DFT results

Within EAM (force field), hexagonal MoFe5 [P-62m] is found to have a volume per atom of 12.3 Å³ per atom.
orthorhombic MoW3Te8 [Imm2] (-1% biaxial strain in the (010) plane) was studied in r2SCAN+rVV10, where its volume per atom equals 25.4 Å³ per atom.
In experiments on Rb2O (Fm-3m), the volume is 25.52 Å³/atom (diffraction). rhombohedral Rb2O [R-3m] was studied in HSE06, where its volume per atom equals 32.1 Å³ per atom.
Within CHGNet 0.3.0 (machine-learned potential), tetragonal Co9ZnGa2 [P4/mmm] (-1.5% biaxial strain in the (001) plane) is found to have a volume per atom of 11.3 Å³ per atom.
orthorhombic Cs2Cu2ZrTe4 [C222] (-2.25% biaxial strain in the (001) plane) was studied in WC, where its volume per atom equals 30.7 Å³ per atom.
Measurements on C5H3I2N (Fmm2) find a volume of 16.30 Å³/atom (148 K, diffraction). Within HSE06+D3(BJ), C5H3I2N [Fmm2] is found to have a volume per atom of 15.8 Å³ per atom.
monoclinic Mg2Ni2Si3 [C2/m] was studied in PBEsol, where its volume per atom equals 13.9 Å³ per atom.
Within PBEsol, Mo2Ru3 [P3m1] (at 4 GPa) is found to have a volume per atom of 14.0 Å³ per atom.